First-principles data

low-barium disilicate
functional: HSE06+D3
lattice parameter along the a axis: 13.430 Å
lattice parameter b: 7.636 Å
unit-cell parameter c: 4.573 Å
experimental value: a = 13.53, b = 7.69, c = 4.63 Å (diffraction, on the paper's own axes)